Formula, Symmetry, System, expt., Method, Calculated band gap [eV]
tetragonal LaVO4, -, -, "LaVO4 (P21/c): optical gap 3.4 eV (roughly, from a Tauc plot that assumes an indirect gap, at room temperature, by diffuse reflectance, on a polycrystal)", HSE06, 4.57
rhombohedral Sc8In7IrF48, "R-3, #148", -, -, HSE06, 4.63
trigonal In36TcTe18Se17, "P3m1, #156", -, -, HSE06, 1.03
Ag4ZrTe4, P2/m, -, -, HSE06, 0.07
rock-salt ThN, "Fm-3m, #225", spin polarization neglected, -, r2SCAN, 0.00
orthorhombic Ga2GeO5, "Cmcm, #63", -, -, HSE06, 4.55
rhombohedral Ta24Al16SiN8, "R3, #146", spin polarization neglected, -, r2SCAN, 0.00
triclinic Y16C7PS8, "P-1, #2", -, -, HSE06, 0.00